Computed values

r2SCAN predicts that hexagonal Cu2SiSr (space group P63/mmc, no. 194) has a volume of 20 Å³/atom. As measured, unstrained TaB2 (P6/mmm) has a volume of 8.93 Å³/atom (diffraction). r2SCAN gives AlB2-type tantalum diboride (uniaxial strain ∥ [11-20]: -3%) a volume of 9 Å³/atom. r2SCAN predicts that trigonal BiO6SbSr (space group P312, no. 149) (uniaxial strain ∥ [11-20]: +1.5%) has a volume of 15 Å³/atom. Experimentally, unstrained LiNbO3 (R3c) has a volume of 10.55 Å³/atom (diffraction). PET-OMat-S (machine-learned potential) predicts that ferroelectric LiNbO3 (space group R3c) (+0.5% biaxial strain in the (11-20) plane) has a volume of 11 Å³/atom. PBEsol+D3(BJ) gives tetragonal Au4BrClCs6 (space group I4/mmm, no. 139) a volume of 33 Å³/atom. rMS-RPBEl predicts that trigonal CsKSSe (space group P3m1, no. 156) has a volume of 43 Å³/atom. r2SCAN+rVV10 predicts that monoclinic Cd2HgSe2Te (space group Cm, no. 8) has a volume of 30 Å³/atom. LDA gives AlPSe4 (space group I-4) a volume of 24 Å³/atom. PET-OMAD-S (machine-learned potential) gives tetragonal AgAl2V (space group P4/mmm, no. 123) a volume of 15 Å³/atom. rVV10 gives Ga2S2BrI (space group Pmm2) a volume of 26 Å³/atom. PET-MAD-S 1.6 (machine-learned potential) gives tetragonal Ba2H4Pd (space group I4/mmm, no. 139) a volume of 18 Å³/atom. LDA gives tetragonal BiMgRb (space group P4/nmm, no. 129) (biaxial ε∥ = -1.5%, (110) plane) a volume of 33 Å³/atom. HSE06 gives La2AsTe (space group P4/mmm) a volume of 32 Å³/atom. r2SCAN+D3(BJ) predicts that trigonal S5SeSn2Zr (space group P3m1, no. 156) (biaxial ε∥ = +1.6%, (0001) plane) has a volume of 24 Å³/atom. PBEsol predicts that cubic AlMgY2 (space group Fm-3m, no. 225) has a volume of 24 Å³/atom. PBEsol gives tetragonal Pd2TaV (space group P4mm, no. 99) a volume of 15 Å³/atom. HSE06 predicts that monoclinic Ag2C3CuN3S3 (space group Cm, no. 8) has a volume of 22 Å³/atom. r2SCAN gives Zr6ZnP2 (space group P-62m) a volume of 19 Å³/atom. When WO3 (P4/nmm) is measured, the volume is 13.83 Å³/atom (diffraction). r2SCAN+rVV10 gives tetragonal tungsten trioxide (space group P4/nmm, no. 129) a volume of 14 Å³/atom. PBEsol predicts that tetragonal BiNbTiV (space group I4/mmm, no. 139) has a volume of 18 Å³/atom. Experimentally, Ba2S4Sn (Pna21) has a volume of 29.54 Å³/atom (diffraction). HSE06 predicts that orthorhombic Ba2S4Sn (space group Ama2, no. 40) has a volume of 31 Å³/atom. PBEsol gives rhombohedral ordered Sr0.5Ba0.5F2 (space group R-3m, no. 166) a volume of 18 Å³/atom. SevenNet-l3i5+D3(BJ) (machine-learned potential) predicts that orthorhombic AlCl2InO2 (space group Pmm2, no. 25) has a volume of 17 Å³/atom. PBEsol predicts that cubic Cd2Pt (space group Fm-3m, no. 225) has a volume of 21 Å³/atom.